Computed values

We ran PET-MAD-S 1.6 (machine-learned potential) on Ti2Nb2CN3 [No. 139] and found that its bulk modulus is 265 GPa.
When Mg2SnGeN4 [Pc] is calculated with PET-OMat-S+D3(BJ) (machine-learned potential), the bulk modulus is 135 GPa.
When Bi4SeS5 [P21/m] is calculated with PBEsol, the bulk modulus is 38 GPa.
We ran MACE-MPA-0 (machine-learned potential) on Be3LaYAs4 [No. 187] and found that its bulk modulus is 60 GPa.
We ran MACE-MPA-0 (machine-learned potential) on SnSiGeO6 [No. 1] and found that its bulk modulus is 30 GPa.
When Si5C3Ge2 [No. 5] is calculated with PBEsol, the bulk modulus is 144 GPa.
When ordered Ge1.5Si1.5N4 [No. 9] is calculated with SevenNet-0+D3(BJ) (machine-learned potential), the bulk modulus is 188 GPa.
When Mg3CuAg4 [No. 21] is calculated with PET-OMAD-S (machine-learned potential), the bulk modulus is 80 GPa.
When In2GaSc3N6 [No. 157] is calculated with PET-OMAD-S (machine-learned potential), the bulk modulus is 143 GPa.
When RuCoSi2 [No. 4] is calculated with PET-OMat-S (machine-learned potential), the bulk modulus is 203 GPa.
When cubic CaSnO3 is calculated with PBE, the bulk modulus is 148 GPa. When CaSnO3 (Pnma) is measured, the bulk modulus is 162.6 GPa (single crystal, single-crystal X-ray diffraction under pressure).
We ran MACE-MPA-0+D3(BJ) (machine-learned potential) on ordered LiTa0.5Nb0.5O3 [No. 146] and found that its bulk modulus is 119 GPa.